DFT results

Calculations on a (001) film of RhCo (about 8 Å thick ({10-11} on the underlying hexagonal axes), with Ru for the outermost Co) with r2SCAN yield an average DOS within approximately ±0.2 eV of the Fermi level of 1.324 states/eV per atom, a spin polarization near the Fermi level of -3.06 % and a maximum local spin moment of 2.108 Bohr magnetons. Calculations on Bi substituting for Si (next to 3 Ge, 2 Si and 5 W) in W3GeSi5 (space group Fmm2) (1 in 15) with PBE yield a ΔE_sub of 4.13 eV. With PBE, we obtain for a neutral germanium vacancy defect (site 3 of 5) in SiGe5N8 (space group Pm) (periodic cell with 28 atoms) a M_tot per cell of 4 Bohr magnetons and a maximum local spin moment of 1.147 Bohr magnetons. Calculations on a (111)-oriented surface of cesium platinum iodide (Cs2PtI6) (space group Fm-3m) (19.5-Å-thick slab) with r2SCAN yield an EA of 4.75 eV. Calculations on sinoite (disilicon dinitride oxide) with PBE yield a V/N of 12.2 Å³ per atom. As measured, it has a volume of 11.70 Å³/atom (diffraction). Calculations on a neutral zinc vacancy defect (site 1 of 4) in magnesium zinc oxide MgZn4O5 (space group Cm) (periodic cell with 30 atoms) with PBEsol yield a mean outward NN displacement Δr around the defect of 0.202 Å and a maximum host-atom displacement of 0.208 Å. With LDA+U, we obtain for the indium tantalum vanadium oxide In2TaVO8 (space group Amm2) (remark: doubtful) an electron effective mass m* of 1.85 m_e. Calculations on Hf2Sn2S3Se5 (space group Cm) with PBE+D3(BJ) yield a calculated min. direct gap of 0.966 eV. Calculations on a half-Heusler ZrCoBi(110) slab (4.4-Å-thick slab) with HSE03 yield a calculated min. direct gap of 0.784 eV. With rVV10, we obtain for a two-dimensional structure of tungsten molybdenum selenide WMoSe4 (space group Pmma) (N = 2 layers) an average nearest-neighbour interatomic distance of 2.574 Å, a thickness excluding van der Waals radii of 10.00 Å and an average spacing between adjacent layers of 6.608 Å. With PBEsol, we obtain for a sheet of PbGeSe2 (remark: doubtful) an EA of 3.93 eV. With PBEsol, we obtain for a Ga2InP2As(010) slab (space group Imm2) (12.0-Å-thick slab) a calculated Eg of 0.56 eV. Calculations on a (100)-oriented surface of indium aluminum antimonide InAl2Sb3 (space group Imm2) (8.9-Å-thick slab) with r2SCAN yield a surface energy per unit area of 0.56 J/m^2. With PBE+U, we obtain for a (111)-oriented surface of cuprite (copper(I) oxide) (5.0-Å-thick slab) a surface energy per unit area of 0.84 J/m^2. Calculations on a (110)-oriented surface of lanthanum platinum silicide LaPt2Si2 (space group P4/nmm) (4.3-Å-thick slab) with PBEsol yield a WF of 4.01 eV. With PET-MAD-S 1.6+D3(BJ) (machine-learned potential), we obtain for a two-dimensional structure of BiSbSeTe2 (space group R3m) (1-layer) an energy of cleavage of 0.35 J/m^2. Calculations on 2H-tungsten diselenide with PBE yield a calculated widest band gap in the vicinity of the Fermi level of 1.045 eV and a calculated HOMO-LUMO energy gap ΔEHL of 1.045 eV. When it is measured, the band gap is 1.2 eV (2H). Calculations on WMoS2Te2 (space group Cm) with r2SCAN yield a directionally averaged hole effective mass (harmonic mean) of 0.896 m_e. Calculations on a slab cut parallel to the (11-20) plane of silver (Ag) (thickness of about 7 Å, with substitution of the outermost Ag by In) with PBEsol (remark: doubtful: the k-mesh, or the interpolation on it, may be too coarse) yield an average DOS within approximately ±0.2 eV of the Fermi level of 0.361 states/eV per atom. Calculations on a (100) film of NaGa4 (about 8 Å thick) with PBEsol yield a WF of 3.90 eV. With MACE-MPA-0 (machine-learned potential), we obtain for a (100)-oriented surface of Mg-Hg compound MgHg2 (space group I4/mmm) (9.8-Å-thick slab) a surface energy per unit area of 0.45 J/m^2. With HSE06@PBE, we obtain for the (11-20) surface of Ga2PAs (space group P3m1) (3.9 Å film) an ionization potential (IP) of 6.08 eV. With r2SCAN, we obtain for a neutral zinc vacancy defect in defect chalcopyrite zinc indium selenide (biaxial ε∥ = -1% on (001), 35 atoms/cell) a maximum local spin moment of 0.237 Bohr magnetons. Calculations on the niobium tungsten selenide NbW3Se8 (space group Pm) with r2SCAN (remark: doubtful: it includes the strain energy of another functional's geometry) yield a formation energy from the elements of -0.59 eV atom⁻¹.